DFT results

| formula | space group | expt. | theory | result |
|---|---|---|---|---|
| α-Al2O3 | R-3c, #167 | linear thermal expansion coefficient 6.7 10⁻⁶/K (α (corundum), 99% Al2O3 ceramic), Grüneisen parameter 1.34 (300 K, from measured expansion) | r2SCAN, quasi-harmonic to first order | r²SCAN orientation-averaged coefficient of linear thermal expansion at 300 K 5.6 ppm/K; mean αL (r²SCAN, 300–1000 K) 7.7 ppm/K; r2SCAN Grüneisen parameter γ at 300 K 1.36; thermal pressure coefficient αK_T at 300 K calculated with r²SCAN 4.18 MPa/K |
| La2Er2Mg2InAl | P-4m2, #115 | - | r2SCAN, quasi-harmonic to first order | r²SCAN orientation-averaged coefficient of linear thermal expansion at 300 K 12.6 ppm/K; mean αL (r²SCAN, 300–1000 K) 13.2 ppm/K; r2SCAN Grüneisen parameter γ at 300 K 1.26; thermal pressure coefficient αK_T at 300 K calculated with r²SCAN 1.86 MPa/K |
| Cu4PdO5 | P42/m, #84 | - | r2SCAN, quasi-harmonic to first order | r²SCAN orientation-averaged coefficient of linear thermal expansion at 300 K 5.3 ppm/K; mean αL (r²SCAN, 300–1000 K) 6.8 ppm/K; r2SCAN Grüneisen parameter γ at 300 K 0.86; thermal pressure coefficient αK_T at 300 K calculated with r²SCAN 2.51 MPa/K; αa (300 K, r2SCAN) 6.2 ppm/K; coefficient of thermal expansion αb in the b direction at 300 K calculated with r2SCAN 6.2 ppm/K |
| Co2Ni4Si3 | Pnma, #62 | - | r2SCAN, quasi-harmonic to first order | r²SCAN orientation-averaged coefficient of linear thermal expansion at 300 K 10.5 ppm/K; mean αL (r²SCAN, 300–1000 K) 11.5 ppm/K; r2SCAN Grüneisen parameter γ at 300 K 1.88; thermal pressure coefficient αK_T at 300 K calculated with r²SCAN 6.52 MPa/K; αa (300 K, r2SCAN) 9.7 ppm/K; coefficient of thermal expansion αb in the b direction at 300 K calculated with r2SCAN 12.1 ppm/K |